DFT results

1. Al3GaN4 (Pm-3m), +0.75% biaxial strain in the (001) plane: GW (G0W0 from PBEsol) calculated bandgap energy 3.25 eV [experimental value: Al0.75Ga0.25N (alloy, wurtzite, P63mc): band gap 5.25 eV (film, 300 K, deep-UV photoluminescence)]
2. ZrSe2 (P-3m1): PBE+D3(BJ) mass density 5.671 g/cm³, average nearest-neighbor distance 2.686 Å, lattice parameter along the a axis 3.737 Å, unit cell dimension c 6.033 Å, mean distance between the zirconium site and the 6 closest atoms 2.686 Å [experimental value: density 5.48 g/cm³ (hexagonal), a = 3.77 Å (CdI2 type)]
3. ordered SnSe<sub>0.75</sub>Te<sub>0.25</sub> (P4mm): SevenNet-0 (machine-learned potential) (remark: doubtful: it includes the strain energy of another functional's geometry) formation enthalpy -0.40 eV/atom
4. ZrSiO<sub>4</sub> (P-42<sub>1</sub>m), 2.5 GPa: r²SCAN lattice parameter along the a axis 4.484 Å, unit cell dimension c 6.018 Å, mass density 5.031 g/cm³, average nearest-neighbor distance 1.828 Å, mean distance between the zirconium site and the 6 closest atoms 2.077 Å [experimental value: ZrSiO4 (α, I41/amd) at ambient pressure: density 4.7 g/cm³]
5. ordered In<sub>0.75</sub>Ga<sub>0.25</sub>P (R3m): GFN1-xTB (tight binding) V/N 25.3 Å^3/atom
6. WMoO6 (P4/mmm), at 12 GPa: PBE D(E) averaged from about 0.2 eV below to about 0.2 eV above E<sub>F</sub> 0.091 states/eV per atom
7. TiO<sub>2</sub> (Pca2<sub>1</sub>), with the lattice vectors of ZrO<sub>2</sub>: PBE calculated bandgap energy 2.11 eV [experimental value: unstrained TiO2 (phase not stated): band gap 3.0 eV (bulk)]
8. Hf3ZrO8 (I-42m): SevenNet-l3i5 (machine-learned potential) V/N 11.4 Å^3/atom
9. TiNiGeSi (Pm), [100] axis strained uniaxially by +2%: PBE V/N 14.7 Å^3/atom
10. δ-MoN (P63mc), +4.5% shear strain between [0001] and [1-100]: PET-OMAD-S (machine-learned potential) strain energy 15.37 meV atom⁻¹, shear stress τ 12.21 GPa
11. ordered In<sub>0.5</sub>Ga<sub>0.5</sub>N (R3m), biaxially strained by +2.25% in the (0001) plane, cell otherwise fixed: PET-OMat-S (machine-learned potential) strain energy 13.53 meV atom⁻¹, avg. in-plane stress (+ = tension) 6.620 GPa
12. In5GaP6 (Pm): PET-OMat-S+D3(BJ) (machine-learned potential) V/N 24.6 Å^3/atom
13. Zr2SiN3 (P-3m1): MACE-MPA-0 (machine-learned potential) elastic stiffness coefficient c<sub>44</sub> 130.8 GPa, Poisson's ratio (Hill) 0.329, polycrystalline longitudinal elastic wave velocity v<sub>l</sub> 7.574 km s⁻¹, transverse sound velocity v<sub>t</sub> of the polycrystalline aggregate 3.820 km s⁻¹, θ<sub>D</sub> from elastic constants 574.8 K
14. HfSSe (P3m1), biaxially strained by +1% in the (0001) plane, cell otherwise fixed: MACE-MPA-0+D3(BJ) (machine-learned potential) strain energy 2.153 meV atom⁻¹, avg. in-plane stress (+ = tension) 1.479 GPa
15. Mg<sub>2</sub>HfSnO<sub>6</sub> (P4/mmm): HSE06@PBE calculated direct band gap 2.733 eV
16. Pt<sub>3</sub>Zn<sub>3</sub>SiSn (Amm2): PET-OMAD-S (machine-learned potential) softest optical mode frequency at q = 0 (negative if unstable) 29.37 cm^-1
17. ordered CdSe<sub>0.5</sub>Te<sub>0.5</sub> (P3m1), +3% equibiaxial strain in (0001): PBE lattice parameter along the a axis 4.653 Å, unit cell dimension c 7.228 Å, mass density 5.285 g/cm³, average nearest-neighbor distance 2.752 Å, minimum first-shell distance around Cd 2.688 Å, maximum first-shell bond length around cadmium 2.866 Å
18. Ti6V2C5 (R-3m): PBE V/N 12.0 Å^3/atom
19. ScInO<sub>3</sub> (R3c): LDA calculated direct band gap 2.798 eV
20. SiIn (I-4m2): PW91 (remark: doubtful: it includes the strain energy of another functional's geometry) formation enthalpy 0.43 eV/atom
21. ordered W<sub>0.5</sub>Mo<sub>0.5</sub>N (P3m1), [0001] axis strained uniaxially by +1.5%: MACE-MPA-0 (machine-learned potential) (remark: without LO-TO splitting) highest-frequency Γ mode without LO–TO splitting 523 cm^-1
22. YGa3Al4N8 (Cm): LDA conduction-band effective mass 0.26 m_e
23. Y2O3 (P21/m), +1.5% biaxial strain in the (010) plane, other dimensions held: PBE calculated bandgap energy 2.87 eV [experimental value: unstrained Y2O3 (Ia-3): band gap 5.5 eV]
24. Cu<sub>2</sub>InGaSe<sub>4</sub> (I-4), +2% equibiaxial strain in (001): RPBE+D3 calculated bandgap energy 0.00 eV
25. TiIrO<sub>3</sub> (R3): PET-OMat-S (machine-learned potential) softest optical mode frequency at q = 0 (negative if unstable) 112.8 cm^-1
26. LaTaO<sub>4</sub> (P2<sub>1</sub>/c): MS2 calculated direct band gap 2.942 eV
27. TiSiO<sub>4</sub> (Cmmm), -1.5% equibiaxial strain in (010): PET-OMat-S (machine-learned potential) softest optical mode frequency at q = 0 (negative if unstable) 146.4 cm^-1
28. TiNb<sub>3</sub>C<sub>2</sub>N<sub>2</sub> (P-6m2): LDA calculated bandgap energy 0.00 eV
29. Mg<sub>2</sub>CdZnS<sub>4</sub> (I-42m), +1.2% equibiaxial strain in (001): PBE static dielectric constant κ 8.2
30. Na<sub>2</sub>MnZnBi<sub>2</sub> (P-4m2): PBE V/N 26.3 Å^3/atom
31. ordered KCl<sub>0.5</sub>Br<sub>0.5</sub> (R-3m), +1% equibiaxial strain in (0001): r2SCAN+D3(BJ) strain energy 0.381 meV atom⁻¹, avg. in-plane stress (+ = tension) 0.235 GPa
32. Ca<sub>3</sub>Hg<sub>2</sub> (P4/mbm), biaxially strained by +1.5% in the (110) plane, cell otherwise fixed: PBE+D3(BJ) calculated bandgap energy 0.00 eV